Calculated properties

Q: What does r2SCAN+D3(BJ) give for epsilon-InSe (at 6 GPa)?
A: The calculated energy band gap is 1.10 eV.
Experimentally, InSe (P-6m2) at ambient pressure has a band gap of 1.31 eV (4 K, near-band-edge photoluminescence peak).

Task: estimate the vdW-DF-C09 result for YNiAgZn (R3m).
Answer: N(E) within ~0.2 eV of EF 0.576 states/eV per atom and average electron speed at the Fermi level 5.126 10⁵ m/s

Task: estimate the vdW-DF-cx result for orthorhombic Sr₂OIBr (Ima2, no. 46) (+1.5% biaxial strain in the (100) plane).
Answer: mean atomic volume 29.9 A^3/atom

Q: What does DD-RSH-CAM give for orthorhombic Ba₂SiS₄ (Ama2, no. 40)?
A: The calculated energy band gap is 4.90 eV.

Q: What does PBEsol give for trigonal NiRbPF₆ (P3, no. 143)?
A: The GH is 3.15 GPa, the Young's modulus (Voigt–Reuss–Hill average) is 8.41 GPa, the elastic modulus C11 is 19.70 GPa, the elastic modulus C12 is 12.61 GPa, the elastic modulus C13 is 5.16 GPa and the elastic modulus C33 is 6.80 GPa.

Task: estimate the r²SCAN result for CrRh2 (Cmcm).
Answer: D_calc 11.04 g/cm3, nearest-neighbor distance averaged over all atoms 2.605 Å, unit-cell parameter a 2.670 Å, cell length b 13.74 Å, c-axis length 4.226 Å and mean bond length between the Cr site and its 12 nearest neighbours 2.633 Å

Q: What does GFN1-xTB (tight binding) give for Co4SnSi7 (P-43m)?
A: The bulk modulus B0 is 178 GPa.

Q: What does PET-OMat-S (machine-learned potential) give for cubic NiRhV₆ (Pm3̄, no. 200)?
A: The formation energy is -0.23 eV atom⁻¹.